tetragonal zircon BiVO4: theory against experiment

Density
- lab: 6.25 g/cm³ (dreyerite, X-ray)
- calculated, r2SCANh: 6.31 g/cm³
- calculated, HSE06: 6.28 g/cm³
- calculated, r2SCAN+rVV10: 6.33 g/cm³
- calculated, r2SCAN+D4: 6.31 g/cm³
- calculated, PBEsol: 6.29 g/cm³
- calculated, PBE: 6.066 g/cm³
- calculated, r2SCAN+U: 6.26 g/cm³
- calculated, r²SCAN: 6.26 g/cm³

Volume
- lab: 14.63 Å³/atom (diffraction)
- calculated, B3LYP: 14.69 Å³/atom
- calculated, r2SCAN0: 14.05 Å³/atom
- calculated, PBEsol+U: 14.5 Å³/atom
- calculated, optB86b-vdW: 14.44 Å³/atom
- calculated, MS0: 14.46 Å³/atom
- calculated, PBEsol: 14.25 Å³/atom
- calculated, MS1: 14.56 Å³/atom
- calculated, r2SCAN+rVV10: 14.17 Å³/atom
- calculated, SCAN+rVV10: 14.23 Å³/atom
- calculated, LDA: 13.85 Å³/atom
- calculated, PBE0: 14.27 Å³/atom
- calculated, r²SCAN: 14.32 Å³/atom
- calculated, r2SCAN+D3(BJ)-ATM: 14.22 Å³/atom
- calculated, HSE06: 14.27 Å³/atom

Highest zone-center phonon (calculated without LO-TO splitting)
- lab: 858 cm⁻¹ (Raman)
- calculated, PBEsol: 861.8 cm⁻¹
- calculated, MACE-MPA-0 (machine-learned potential): 865.9 cm⁻¹
- calculated, vdW-DF-cx: 858 cm⁻¹
- calculated, PBE0: 906.5 cm⁻¹
- calculated, HSE06: 904 cm⁻¹
- calculated, HISS: 937.4 cm⁻¹
- calculated, r²SCAN: 876.8 cm⁻¹
- calculated, PET-OMAD-S (machine-learned potential): 849.8 cm⁻¹
- calculated, PBE: 837.4 cm⁻¹
- calculated, r2SCANh: 897 cm⁻¹